Formula	Symmetry	System	Functional	Remark	Result	expt.
TaSiC2	P3m1, #156	-	PET-OMat-S (machine-learned potential)	without LO-TO splitting	highest zone-center phonon frequency 695 cm⁻¹	-
InGa3As4	R3m	-	DFT (LDA)	doubtful: it includes the strain energy of another functional's geometry	formation energy -0.25 eV per atom	-
zincblende BP	-	uniaxial strain ∥ [111]: -4.5%	DFT-PBEsol	without LO-TO splitting	highest zone-center phonon frequency 870 cm⁻¹	unstrained BP (zinc blende, F-43m): highest zone-centre phonon 794 cm⁻¹ (300 K, Raman scattering)
ordered Hf0.25Zr0.75N	P-3m1, #164	ordering with P-3m1 symmetry, 25% of pairs unlike	WC	-	density of states within about 0.4 eV of the Fermi level 0.274 states/eV per atom	-
K2AuInI6	P4/mmm, #123	-	PET-OMat-S (machine-learned potential)	-	elastic constant C44 3.58 GPa	-
MgIrSb2	R3m, #160	-	DFT-PBE	-	volume 29.6 Å³ per atom	-
CdHgSTe	R3m, #160	-	Stillinger-Weber (force field)	-	elastic constant C44 19.69 GPa; Poisson's ratio (Hill average) 0.322; longitudinal speed of sound in a polycrystal 3.417 km/s; transverse speed of sound in a polycrystal 1.753 km/s; elastic Debye temperature 190.0 K	-
ZrNb2MoN4	Cm	+3% biaxial strain in the (100) plane, other dimensions held	DFT-r2SCAN	-	mean distance to the nearest neighbour 2.247 Å; shortest distance from Zr to its first shell of neighbours 2.295 Å; longest distance from Zr to its first shell of neighbours 2.350 Å	-
LuCu6Al6	Immm, #71	biaxially strained by +0.8% in the (001) plane	DFT-PBE	-	longest distance from Cu to its first shell of neighbours 2.745 Å; strain normal to the (001) plane -0.429 %	-
MnSiO3	R-3, #148	-	MS2	doubtful: it includes the strain energy of another functional's geometry	formation energy -2.36 eV per atom	MnSiO3 (P-1): formation enthalpy -302.5 kcal/mol (298 K, crystalline)
Sr2ScTaO6	P4/mmm, #123	-	DFT-PBEsol	-	calculated band gap 1.27 eV	-
B32 LiIn	-	-	rSCAN	-	density of states within about 0.2 eV of the Fermi level 0.180 states/eV per atom; mean Fermi velocity 5.799 10⁵ m/s	-
GeMoCSn	R3m, #160	-	LAK	doubtful: it includes the strain energy of another functional's geometry	formation energy 0.74 eV per atom	-
ordered Zr0.25Ti0.75O2	C222, #21	-	PBEsol+U	doubtful	hole mass (harmonic mean over directions) 2.621 m_e	-
HfTi4N5	I4/m	-	GFN1-xTB (tight binding)	-	volume 9.3 Å³ per atom	-
WCo3PtFe3	P-4m2, #115	-	MACE-MPA-0 (machine-learned potential)	-	elastic constant C44 121.5 GPa; Poisson's ratio (Hill average) 0.319	-
HfZr3O8	R-3m	-	MACE-MPA-0+D3(BJ) (machine-learned potential)	-	lowest optical phonon at the zone centre (negative if imaginary) 81.39 cm⁻¹	-
CeAuSb2	P4/nmm, #129	-	DFT-PBEsol	-	volume 23.8 Å³ per atom	-
MnTe	Cmcm, #63	-	DFT-PBEsol	-	lattice constant b 7.351 Å; density 7.131 g/cm³; mean distance to the nearest neighbour 2.752 Å	MnTe (hexagonal, P63/mmc): density 6 g/cm³ (298 K)
MgCdZn2O4	Cm, #8	-	MACE-MPA-0 (machine-learned potential)	-	volume 13.4 Å³ per atom	-
Ca2PI	R-3m, #166	uniaxial strain ∥ [11-20]: +1.2%	DFT-PBE	-	lattice constant a 4.314 Å; lattice constant c 22.38 Å; density 3.264 g/cm³; mean distance to the nearest neighbour 2.992 Å; shortest distance from Ca to its first shell of neighbours 2.856 Å; longest distance from Ca to its first shell of neighbours 2.872 Å	unstrained Ca2PI (R-3m): a = 4.31 Å
MnCoNi2	Pmmm, #47	uniaxial strain ∥ [100]: -3%	MEAM (force field)	-	volume 11.2 Å³ per atom	-
HfZrTi2O8	Pm, #6	-	DFT-PBE	-	formation energy -3.17 eV per atom	-
polar orthorhombic HfO2	Pca2_1, #29	-	DFT-PBEsol	-	longest distance from Hf to its first shell of neighbours 2.214 Å	-